Simulation summary

Task: estimate the DFT (PBE) result for Ru (Im-3m).
Answer: V/N 14.2 Å³ per atom
In the lab, Ru (P63/mmc) shows a volume of 13.55 Å³/atom (diffraction).

Task: estimate the DFT (r2SCAN) result for cubic V3Si.
Answer: density of electronic states g(E) within roughly 0.2 eV on either side of the Fermi level 1.423 states/eV per atom

Q: What does PET-OMat-S (machine-learned potential) give for cuprite-type Ag2O?
A: The minimum optical phonon frequency ω_min at the Γ point (imaginary modes negative) is 29.06 cm⁻¹.

Q: What does DFT-LDA give for Nb3Si (Pm-3n, #223) (on the lattice of Mo3Si)?
A: The calculated bandgap is 0.00 eV.
In the lab, unstrained Nb3Si (Pm-3n) shows a band gap of 0 eV (a metal, no gap).

Task: estimate the DFT (PBE) result for TaAl12 (Im-3, #204).
Answer: ρ_calc 3.726 g/cm^3, average distance from each atom to its closest neighbor 2.777 Å, unit-cell edge length a 7.662 Å and average Ta-site bond length (12 nearest neighbors) 2.777 Å

Q: What does DFT-LDA give for CsGaS2-mC16 (C2/c) (-1.2% biaxial strain in the (001) plane)?
A: The calculated bandgap is 2.73 eV.

Task: estimate the GFN1-xTB (tight binding) result for GeSi5 (P3m1, #156) (remark: without LO-TO splitting).
Answer: highest optical phonon frequency at Γ 445 cm⁻¹

Q: What does DFT (PBE) give for delafossite PdCoO2?
A: The V/N is 10.6 Å³ per atom.

Q: What does DFT (PBE) give for ordered Mg0.75Cd0.25S0.75Se0.25 (Amm2, #38) (remark: without LO-TO splitting)?
A: The highest optical phonon frequency at Γ is 322 cm⁻¹.

Task: estimate the PBE+U result for orthorhombic Ca3Mn2O7 (Cmc21, #36).
Answer: unit-cell edge length a 19.43 Å, lattice parameter b 5.325 Å and c-axis lattice parameter 5.372 Å
In the lab, it shows a = 19.418, b = 5.242, c = 5.235 Å (298 K, diffraction, on the paper's own axes).

Task: estimate the DFT (PBEsol) result for Y3ScCu4 (Im-3m, #229) (+1% biaxial strain in the (111) plane).
Answer: density of electronic states g(E) within roughly 0.2 eV on either side of the Fermi level 0.642 states/eV per atom, strain energy per atom 1.655 meV/atom and average in-plane normal stress (+ tensile, − compressive) 1.456 GPa

Q: What does MEAM (force field) give for AlN (F-43m, #216) (-0.75% uniaxial strain along [111])?
A: The V/N is 10.4 Å³ per atom.
When unstrained AlN (P63mc) is measured, the volume is 10.43 Å³/atom (diffraction).

Task: estimate the r2SCAN+D3(BJ) result for Cs3BiSbBr9 (P3m1, #156) (+3.38% shear strain between [11-20] and [1-100]).
Answer: strain energy per atom 0.974 meV/atom and τ 0.235 GPa

Task: estimate the rev-vdW-DF2 result for Mn2PBr (P3m1, #156).
Answer: V/N 21.4 Å³ per atom

Q: What does DFT (r2SCAN) give for KIn2CP (P4mm, #99) (-1.5% biaxial strain in the (110) plane)?
A: The unit-cell edge length a is 4.283 Å, the c-axis lattice parameter is 6.800 Å, the ρ_calc is 4.151 g/cm^3, the average distance from each atom to its closest neighbor is 2.483 Å, the shortest P–neighbor distance in the first coordination shell is 2.697 Å and the distance from P to its farthest first-shell neighbor is 2.697 Å.

Q: What does DFT (PBE) give for a two-dimensional crystal of MoSeTe?
A: The calculated bandgap is 1.16 eV.

Task: estimate the PW91 result for rock-salt InN (remark: doubtful: the gap is so narrow that the bands may be crossed or inverted).
Answer: calculated minimum direct energy gap 0.917 eV
Experimentally, InN (P63mc) has a band gap of 0.7 eV (photoluminescence).

Task: estimate the PBE+U result for AgMn3F7 (Imma, #74).
Answer: E_form -2.59 eV atom⁻¹

Q: What does DFT-LDA give for CaHfPt2 (Amm2) (on the lattice of BaHfPt2)?
A: The average distance from each atom to its closest neighbor is 2.775 Å and the average Ca-site bond length (5 nearest neighbors) is 3.102 Å.

Q: What does PBE+U give for CsCo3F10 (Pma2, #28)?
A: The maximum atom-resolved spin moment is 3.220 μ_B.

Task: estimate the PBE+D3(BJ) result for Hf2ZrVSe8 (P-3m1, #164).
Answer: density of electronic states g(E) within roughly 0.4 eV on either side of the Fermi level 0.324 states/eV per atom, spin polarisation in the vicinity of the Fermi level 52.39 % and maximum atom-resolved spin moment 1.232 μ_B

Task: estimate the DFT (PBEsol) result for rock-salt HfC (Fm-3m, #225) (+1% biaxial strain in the (110) plane).
Answer: ρ_calc 12.77 g/cm^3, average distance from each atom to its closest neighbor 2.308 Å, shortest C–neighbor distance in the first coordination shell 2.308 Å, distance from C to its farthest first-shell neighbor 2.326 Å and out-of-plane strain ε_⊥ for the (110) orientation -0.522 %
Experiment gives unstrained HfC (NaCl type, Fm-3m) a density of 12.67 g/cm³ (X-ray density).

Q: What does r2SCAN+D3(BJ) give for InTe (R3m, #160) (at 1.5 GPa)?
A: The calculated minimum direct energy gap is 0.741 eV.
Experiment gives InTe (I4/mcm) at ambient pressure a band gap of 0.22 eV (polycrystal, optical absorption).

Q: What does optB86b-vdW give for ordered W0.25Mo0.75S1.5Se0.5 (Pm, #6) (remark: doubtful)?
A: The effective mass of electrons is 0.66 m_0.

Task: estimate the DFT-LDA result for TaReS2Se2 (P3m1, #156).
Answer: density of electronic states g(E) within roughly 0.2 eV on either side of the Fermi level 0.713 states/eV per atom

Task: estimate the DFT (PBEsol) result for ScTi3C4 (Cmmm, #65) (+1.5% biaxial strain in the (010) plane).
Answer: density of electronic states g(E) within roughly 0.2 eV on either side of the Fermi level 0.277 states/eV per atom, strain energy per atom 7.360 meV/atom and average in-plane normal stress (+ tensile, − compressive) 7.587 GPa

Task: estimate the MACE-MPA-0 (machine-learned potential) result for GeSi3O8 (P3) (+0.8% uniaxial strain along [0001]).
Answer: V/N 16.8 Å³ per atom

Q: What does DFT (r2SCAN) give for ordered Sn0.125Si0.875 (Pmm2, #25)?
A: The transverse sound velocity v_t of the polycrystalline aggregate is 4.468 km s⁻¹ and the Debye temperature derived from elastic moduli is 527.4 K.

Task: estimate the DFT (PBE) result for Sc5AlN6 (C2/m, #12) (+0.8% biaxial strain in the (001) plane).
Answer: V/N 11.1 Å³ per atom

Q: What does DFT (PBE) give for Ti2P2As3I3 (Cm, #8) (-1.5% uniaxial strain along [010])?
A: The density of electronic states g(E) within roughly 0.2 eV on either side of the Fermi level is 0.387 states/eV per atom.

Task: estimate the DFT (r2SCAN) result for selenospinel CuRh2Se4 (+1.6% biaxial strain in the (001) plane).
Answer: V/N 19.8 Å³ per atom

Task: estimate the PET-OMAD-S (machine-learned potential) result for Ge.
Answer: bulk elastic modulus 64 GPa
In experiments on it, the bulk modulus is 76.8 GPa.